Computed values

[DFT (PBEsol)] InGaN2 (space group P-4m2), neutral In vacancy, 32-atom cell: net spin magnetization integrated over the cell = 3 Bohr magnetons, largest local spin magnetic moment μ_spin = 0.462 Bohr magnetons
[DFT (PBEsol)] gamma-MoC (space group P-6m2), (11-20) surface, 5.8 Å film: electronic density of states near the Fermi level (within about 0.2 eV) = 0.579 states/eV per atom
[GFN1-xTB (tight binding)] ordered Sn0.25Si0.25Ge0.5 (space group #115): bulk elastic modulus = 73 GPa
[MACE-MPA-0+D3(BJ) (machine-learned potential)] NaSc2AgO4 (space group #12), (010) surface, 8.0 Å film: surface energy γ = 1.57 J/m2
[DFT (PBE)] wurtzite HgS (space group P63mc), (10-10) surface, 11.0 Å film: surface energy γ = 0.14 J/m2
[r2SCAN meta-GGA] pyrite-type NiAs2 (space group #205), (001) surface, 5.8 Å film: computed energy gap = 0.00 eV; vs observed: bulk NiAs2 (β, rammelsbergite, marcasite type, Pnnm): band gap 0.05 eV (ceramic, thermal gap, approximate, from data at 400-500 K, resistivity vs temperature)
[DFT (PBEsol)] B2 NiAl (space group #221), (110) surface, 8.2 Å film: E_vac − EF = 4.80 eV; vs observed: work function 4.81 eV (CsCl structure (B2), (110) face, photoemission low-energy cutoff)
[DFT (PBEsol)] ordered CdSe0.5Te0.5 (space group #160), neutral Te-on-Cd antisite defect (TeCd) (next to 3 Se and 1 Te), 28-atom cell, from the pure elements: formation energy = 2.35 eV
[r2SCAN meta-GGA] zircon-type BNbO4: ΔHf = -2.75 eV per atom
[DFT (PBE)] MgSnO3, (0001) surface slab, about 10 Å thick, with Ca for the outermost Mg: mean nearest-neighbour (NN) spacing = 2.059 Å, separation of the outermost nuclei along the surface normal = 8.678 Å, distance from a substituted site to the nearest host atom in the film = 2.144 Å
[r2SCAN+D3(BJ)] Si2CGe (space group #31), neutral Si vacancy (VSi) (4-fold site), 32-atom cell: electronic density of states near the Fermi level (within about 0.4 eV) = 0.085 states/eV per atom
[PBE+D3(BJ)] BiSbSe3 (space group #160), 2D form, 3 layers: cleaving energy = 0.43 J/m2
[DFT (PBEsol)] ZrTi3N4 (space group Pm-3m), neutral Zr-on-Ti antisite, 32-atom cell, from the pure elements: formation energy = 0.10 eV
[r2SCAN meta-GGA] ordered In0.5Ga0.5S, 2D form (remark: doubtful): EA = 4.44 eV
[DFT (PBEsol)] β-Ag2Te (space group P21/c), (010) surface, 4.4 Å film: VBM depth below vacuum = 4.25 eV
[GLLB-SC] ordered Al0.75In0.25N (space group #215), As dopant on a N site (AsN), 1 in 16: computed largest gap near EF = 2.136 eV, computed gap between the highest occupied and lowest unoccupied levels = 2.136 eV
[DFT (PBEsol)] LaCuGe (space group #194) (remark: doubtful): electronic density of states near the Fermi level (within about 0.2 eV) = 0.279 states/eV per atom
[DFT (PBE)] CdO (space group #225), (001) surface, 9.6 Å film (remark: doubtful): E_vac − EF = 4.95 eV
[HSE06 hybrid DFT] YScInN3 (space group #107), (110) surface, 9.4 Å film: computed energy gap = 1.80 eV
[AM05] FeCo2Ni3 (space group #99), (110) surface, 3.5 Å film: E_vac − EF = 4.48 eV
[r2SCAN meta-GGA] ordered Cs0.75K0.25TlO (space group #1): conduction-band effective mass = 0.45 mₑ
[HSE06@PBE] CaMg2Sb2, (0001) surface slab, about 8 Å thick, with Zn for the outermost Mg: EA = 4.47 eV
[PET-OMat-S (machine-learned potential)] Ta2TiC3 (space group C2/m), (100) surface, 19.8 Å film: surface energy γ = 1.41 J/m2
[PBE+D4] CuGaAl (space group #216), (110) surface, 12.2 Å film (remark: doubtful: it includes the strain energy of another functional's geometry): surface energy γ = 1.48 J/m2
[DFT (PBEsol)] GaAlNP (space group P3m1), (11-20) surface, 5.2 Å film: EA = 4.11 eV
[PET-OMAD-S (machine-learned potential)] PtPdSi2 (space group #26) (remark: without LO-TO splitting): highest optical phonon frequency at Γ = 388 cm-1
[PBE+D3(BJ)] Janus SnSSe (space group P3m1): computed energy gap = 0.76 eV; vs observed: SnSSe (alloy, P-3m1): band gap 1.59 eV (nanostructure, diffuse reflectance)
[DFT (PBE)] In (space group I4/mmm), (001) surface, 4.6 Å film (remark: doubtful): electronic density of states near the Fermi level (within about 0.2 eV) = 0.820 states/eV per atom
[r2SCAN meta-GGA] BaCO3 (space group #12): computed largest gap near EF = 4.775 eV, computed gap between the highest occupied and lowest unoccupied levels = 4.775 eV
[DFT (PBEsol)] InF3 (space group R-3c), Sn substituting for In, 1 in 8: ΔE_sub = 1.03 eV
[DFT-LDA] ordered Zr0.5Ti0.5S1.5Se0.5 (space group #156), Sb dopant on a Zr site (SbZr), 1 in 4 (remark: doubtful: it includes the strain energy of another functional's geometry): ΔE_sub = 4.77 eV
[SevenNet-l3i5 (machine-learned potential)] Pb2HfTiO6 (space group P4mm), neutral Ti vacancy, 40-atom cell, from the pure elements: formation energy = 11.70 eV